compound & space group & functional & room-temperature resistivity [uOhm cm] & lab value \\
\hline
VTbB4 & #65 & r2SCAN & 30.1 & - \\
Lu3GeSe2 & #71 & r2SCAN & 18.5 & - \\
Bi2Ca & #141 & r2SCAN & 39.9 & Bi2Ca (Cmcm): resistivity 47.34 μΩ cm (single crystal, 300 K, PPMS) \\
BeNbZr2B5 & #156 & r2SCAN & 11.0 & - \\
Ti4PdB6 & P-6m2 & r2SCAN & 57.8 & - \\
Al9Co2Ba & #191 & r2SCAN & 14.5 & resistivity 16 μΩ cm (hexagonal BaFe2Al9 type, single crystal, along c, 300 K, four-probe resistance) \\
Zr3LiN4 & #221 & r2SCAN & 20.6 & - \\
NiP2 & #58 & r2SCAN & 17.8 & - \\
SnNb2Ta & #40 & r2SCAN & 165.4 & - \\
OsRu & #51 & r2SCAN & 7.5 & - \\
Ta4CN3 & #187 & r2SCAN & 24.5 & - \\
Hf5O2N5 & #12 & r2SCAN & 50.4 & - \\